Computed values

orthorhombic N$_{2}$NbOSc (space group Cmmm, orthorhombic), -1% uniaxial strain along [010]
functional: GGA-PBE
calculated direct gap E$_{g}$,dir: 1.475 eV

monoclinic O$_{2}$Si (space group C2/c, monoclinic), -2.25% uniaxial strain along [100], other dimensions held
functional: HSE06@PBE
calculated direct gap E$_{g}$,dir: 7.736 eV
experiment: unstrained O2Si (P42/mnm): optical gap = 8.75 eV (single crystal, 290 K, optical absorption threshold)

ZrSi7C8 (space group P3m1)
functional: WC
calculated direct gap E$_{g}$,dir: 0.988 eV

HfSn2S4Se2, sheet, -2.4% biaxial strain in its plane
functional: GGA-PBEsol
calculated direct gap E$_{g}$,dir: 1.181 eV